We ran TPSSh on Mg4Sn3GeSb8 (P1) and found that its calculated band-gap energy is 0.97 eV.
When CdZnSeTe (P4/nmm) is calculated with HSE06, the calculated band-gap energy is 0.00 eV.
We ran PBEsol on layered perovskite Sr2RuO4 (I4/mmm) (at 10 GPa) and found that its calculated band-gap energy is 0.00 eV.
When SnMoSe$_{3}$Te (No. 6) is calculated with rev-vdW-DF2, the calculated band-gap energy is 0.00 eV.
When Al$_{2}$NP (No. 160) (at 8 GPa) is calculated with HSE06, the calculated band-gap energy is 0.34 eV.
When Ca2N2Cl (C2/c) is calculated with PBEsol, the calculated band-gap energy is 0.00 eV.
We ran PBEsol on CaCu$_{2}$Sn$_{2}$ (No. 63) and found that its calculated band-gap energy is 0.00 eV.
When PbHOBr (No. 186) is calculated with MGGAC, the calculated band-gap energy is 3.58 eV.
When NiAs-type cobalt monoarsenide is calculated with LDA (VWN), the calculated band-gap energy is 0.00 eV. Experimentally, CoAs (Pnma) has a band gap of 0 eV (a metal, no gap).
When Co$_{4}$Al$_{3}$Si (No. 123) (at 5 GPa) is calculated with HSE06, the calculated band-gap energy is 0.00 eV.
We ran HSE06+D3(BJ) on 1T-titanium disulphide (shear strain of +4.5% between the [1$\bar{1}$00] and [11$\bar{2}$0] directions) (remark: doubtful) and found that its calculated band-gap energy is 0.40 eV. In the lab, unstrained TiS2 (C6, P-3m1) shows an optical gap of 0.7 eV (298 K, Ti1+xS2, x near 0).
When stannous sulfide (SnS) (No. 31) is calculated with PBEsol, the calculated band-gap energy is 0.00 eV. Measurements on SnS (alpha-SnS, orthorhombic Pnma) find a band gap of 1.05 eV.
We ran r2SCAN on TaCo$_{4}$Cu (No. 216) (under biaxial strain of +4.5% in the (001) plane) and found that its calculated band-gap energy is 0.00 eV.
We ran r2SCAN on Ni$_{7}$Sn (No. 225) (at 3 GPa) and found that its calculated band-gap energy is 0.00 eV.
When delafossite PtCoO$_{2}$ is calculated with HSE06, the calculated band-gap energy is 0.00 eV. As measured, PtCoO2 (R-3m) has a band gap of 0 eV (delafossite 3R, metallic, no gap).
We ran PBEsol on La$_{3}$YLu$_{2}$O$_{9}$ (No. 156) and found that its calculated band-gap energy is 3.66 eV.
We ran HSE06 on AgNaAl$_{2}$Te$_{4}$ (No. 82) and found that its calculated band-gap energy is 2.39 eV.
When RuAl$_{3}$ (No. 194) is calculated with HSE03, the calculated band-gap energy is 0.00 eV.
When C31H27NO (P1) (-1.2% biaxial strain in the (100) plane) is calculated with HSE06+D3(BJ), the calculated band-gap energy is 2.70 eV.
We ran HSE06 on neptunium(III) chloride (NpCl$_{3}$) (No. 176) (under uniaxial strain of +1% in the [0001] direction) and found that its calculated band-gap energy is 3.13 eV.
We ran HSE06 on Ti$_{4}$NiAg (No. 123) (under biaxial strain of +2% in the (110) plane) and found that its calculated band-gap energy is 0.00 eV.
We ran HISS on CuCo3Ni2 (Amm2) and found that its calculated band-gap energy is 0.00 eV.
When VIrSe$_{4}$ (No. 12) is calculated with N12, the calculated band-gap energy is 0.00 eV.
When Ga2InPAs2 (P3m1) is calculated with HSE06, the calculated band-gap energy is 0.97 eV.